First-principles data

With PET-OMat-S (machine-learned potential), we obtain for InGaNSb (P3m1, no. 156) a V/N of 22.4 Å^3/atom.
With PBE, we obtain for Ga2InAl2N5 (R3m) (-1% biaxial strain in the (0001) plane) a V/N of 9.8 Å^3/atom.
Calculations on LaAu3SiAl (P2/m, no. 10) with PET-MAD-S 1.6 (machine-learned potential) yield a V/N of 19.6 Å^3/atom.
With PBE, we obtain for Ti2MnFe (P4/mmm, no. 123) ((001) plane strained biaxially by +0.75%) a V/N of 13.2 Å^3/atom.
Calculations on Gd2Au2GaP (P-6m2) (at 4 GPa) with PBEsol yield a V/N of 19.7 Å^3/atom.
With PBE, we obtain for VRuSi (F-43m) a V/N of 15.6 Å^3/atom.
Calculations on Ti2SiGeO8 (Immm, no. 71) ((001) plane strained biaxially by +1.5%) with r2SCAN yield a V/N of 9.7 Å^3/atom.
With PBEsol, we obtain for Fe2OSe (Cmmm) (+2% biaxial strain in the (001) plane) a V/N of 13.2 Å^3/atom.
With r2SCAN, we obtain for Zr2Si3C3Sn2 (R3m) a V/N of 17.3 Å^3/atom.
In experiments on Rb2Se (Fm-3m) at ambient pressure, the volume is 42.97 Å³/atom (diffraction). With PBEsol, we obtain for antifluorite rubidium selenide (under 2 GPa) a V/N of 37.9 Å^3/atom.
Experimentally, W (Im-3m) has a volume of 15.85 Å³/atom (diffraction). Calculations on W (Im-3m) with LAK yield a V/N of 16.2 Å^3/atom.
With PBE+D3(BJ), we obtain for WMoS3Se (P3m1, no. 156) ((0001) plane strained biaxially by -1%) a V/N of 17.6 Å^3/atom.
Experimentally, MgAl2O4 (Fd-3m) has a volume of 9.87 Å³/atom (diffraction). Calculations on magnesium aluminate (MgAl2O4) (R3m, no. 160) with MACE-MPA-0 (machine-learned potential) yield a V/N of 9.7 Å^3/atom.
Calculations on ordered TaAs0.5P0.5 (Imm2, no. 44) ((001) plane strained biaxially by -2%) with r2SCAN yield a V/N of 16.2 Å^3/atom.
Experiment gives Ag2O (Pn-3m) a volume of 17.98 Å³/atom (diffraction). With r2SCAN, we obtain for cubic silver oxide a V/N of 17.9 Å^3/atom.
With PET-OMAD-S (machine-learned potential), we obtain for ordered Si0.5Ge0.5O2 (Cmmm, no. 65) (-1.5% [001] uniaxial strain) a V/N of 8.6 Å^3/atom.
Calculations on Ta4VN5 (P-6m2) (+0.8% biaxial strain in the (0001) plane) with PBEsol yield a V/N of 10.4 Å^3/atom.
With MACE-MPA-0 (machine-learned potential), we obtain for Hf3Zr4Si (Pmm2, no. 25) a V/N of 21.5 Å^3/atom.
With PET-MAD-S 1.6 (machine-learned potential), we obtain for Li2InPb (Fm-3m, no. 225) ((001) plane strained biaxially by +3%) a V/N of 21.3 Å^3/atom.
Calculations on Ru3WO8 (R-3, no. 148) ((0001) plane strained biaxially by +1.6%) with PBEsol yield a V/N of 9.7 Å^3/atom.
With PBEsol, we obtain for W2MoO9 (Cmmm) (+3.6% biaxial strain in the (001) plane) a V/N of 16.1 Å^3/atom.
Calculations on Ni2In-type Cu2In (under 5 GPa) with PBEsol yield a V/N of 14.1 Å^3/atom.
With PBEsol, we obtain for InSc3O6 (R-3) a V/N of 11.9 Å^3/atom.
Calculations on Ge3SeTe2 (P-3m1, no. 164) with r2SCAN yield a V/N of 25.0 Å^3/atom.